Simulation summary

## Li3TlF6 in R3, #146
r2SCAN results
formation enthalpy: -2.69 eV/atom

## MgGeN2 in I-42d, #122
r2SCAN results
m*_DOS,e: 0.25 m₀
smallest principal value of the conduction-band effective mass tensor: 0.24 m₀
largest principal value of the conduction-band effective mass tensor: 0.27 m₀
CB to CB+1 separation ΔE at the CBM k-point: 0.74 eV
hole DOS mass: 1.31 m₀
hole effective mass in the lightest direction: 0.86 m₀

## MoCrP2 in Imm2, #44
r2SCAN results
site magnetic moment (max.): 1.26 Bohr magnetons
volume magnetization μ_0M: 0.00 T
magnitude of the spin polarisation of the Fermi-level density of states: 0.0 %
energy gain of the FM state over the most stable alternative spin configuration: -18 meV per magnetic atom

## Y4RuGa in P21/m
r2SCAN results
charge-current spin polarization P_j (majority spin positive): 0.0 %
smallest unscreened plasma frequency for any polarisation direction: 1.50 eV
maximum plasma frequency over all directions: 2.41 eV
ρλ product: 31.4 10⁻¹⁶ Ω m²
resistivity–mean free path product along the most favorable axis: 22.3 10⁻¹⁶ Ω m²
ρλ along the worst axis: 53.2 10⁻¹⁶ Ω m²

## AgAlGe in Ima2, #46
r2SCAN results
V/N: 17.9 A^3/atom

## RbB2F7 in P2_1, #4
r²SCAN+rVV10 results
V/N: 13.9 A^3/atom

## Tc5ZnGa3Si6 in C2
r²SCAN, of the electrons alone, at long wavelengths results
refractive index n: 4.656
optical birefringence: 0.413

## Li19Nb3Ru2Te6 in P4mm, #99, wavelength: 633, thickness: 10
PBEsol results
lowest principal plasma energy: 0.00 eV
ratio of the second-largest to the largest principal plasma energy: 1
reflectance R at λ = 633 nm: 28 %
−Re(ε)/Im(ε) at a wavelength of 633 nm: 0.00
L*: 57
a*: 2

## SiBr2 in Pnma, #62
an independent-particle absorption spectrum (r²SCAN, shifted to HSE06's gap) results
ion-clamped dielectric constant within the independent-particle approximation (IPA): 3.96
theoretical absorption onset relative to the band gap: 0.10 eV

## CaThN2 in R-3m
r2SCAN results
V/N: 16.8 A^3/atom

## La2O2S in Amm2, #38
r²SCAN with independent particles and G0W0's gap results
ion-clamped dielectric constant within the independent-particle approximation (IPA): 4.28
measured: La2O2S (P-3m1): electronic permittivity 4.67

## Au5Ga4Sb3 in R-3m, #166
r²SCAN+rVV10 results
ΔE vs. competing phases: 79 meV/atom
density of states at the Fermi level: 0.34 per eV per atom

## Mg2InSbO6 in R3, #146
r2SCAN results
formation enthalpy: -2.25 eV/atom

## Hf(CN2)2 in C2/m, #12
r2SCAN results
V/N: 13.0 A^3/atom

## BaPbTi2O6 in Amm2
r2SCAN results
V/N: 13.0 A^3/atom

## Li2Ge3ON4 in Pca21
r²SCAN+rVV10 results
theoretical E_P at the smallest direct gap: 2.56 eV

## CaPtSi in P213, element: Ca
r²SCAN+rVV10 results
electric field gradient V_zz at the Ca site: 0.83 10²¹ V/m²
EFG asymmetry parameter η at Ca: 0.00
⁴³Ca quadrupolar coupling constant: 0.82 MHz
⁴³Ca NQR frequency (±5/2 ↔ ±7/2): 0.18 MHz

## Y3V2N6 in I4/mmm
PBEsol results
theoretical E_gap: 0.00 eV

## Li3Cu2In5O10 in P2/m, #10
r2SCAN results
V/N: 12.5 A^3/atom

## KInSiTe4 in I-4, #82
r2SCAN results
net magnetization: 0.00 μ_B/atom

## CaGa2N2 in P6_3/mmc, #194
HSE06 results
formation enthalpy: -0.64 eV/atom

## OsSb2 in Pnnm, #58, temperature: 300
Boltzmann equation in PET-MAD, on a structure that the potential relaxed and DFT didn't results
wave-like tunneling fraction of κ_L at room temperature from the Boltzmann transport equation with a machine learning potential: 0.0 %
τ_4ph⁻¹/τ_tot⁻¹ for heat-carrying phonons at room temperature (machine-learned potential, Boltzmann equation): 8 %
Λ at κ_cum/κ_L = 0.5 (MLP-based phonon BTE, 300 K): 69.1 nm

## Mg2HfAl5B4 in P-6m2
r2SCAN results
V/N: 13.9 A^3/atom

## Ac2MgSnO6 in P2_1/c, #14
r2SCAN results
V/N: 13.5 A^3/atom

## Na2TiMoO6 in R3
r2SCAN results
formation enthalpy: -2.51 eV/atom

## RaNbO3 in Pm-3m, #221
r2SCAN results
formation enthalpy: -3.01 eV/atom

## alpha-SnO in P4/nmm
HSE06 results
theoretical E_gap: 0.27 eV
measured: band gap 0.7 eV (indirect, optical absorption)

## (H3O)Cl in R3m, #160
r²SCAN+rVV10 results
calculated density: 1.67 g/cc
ΔE vs. competing phases: -32 meV/atom
cohesive energy per atom: 3.20 eV/atom

## Ga2Al(AsO4)3 in C2, #5
HSE06 results
V/N: 16.8 A^3/atom

## YMgSn in I4/mmm
PBEsol results
intrinsic resistivity at 300 K: 22.3 μΩ cm

## CaBiTe2 in R-3m, #166
r2SCAN results
V/N: 33.8 A^3/atom

## Li12Zn3Al3Sn2 in Imm2, wavelength: 800, thickness: 10
PBEsol results
a*: -6
b* component in CIE L*a*b* color space: -17
C* (CIE L*C*h): 18
solar absorptance of a flat surface: 37 %
light transmittance τ_v of a layer of thickness 10 nm under daylight illumination: 40 %
spectral width of the hyperbolic region: 0.00 eV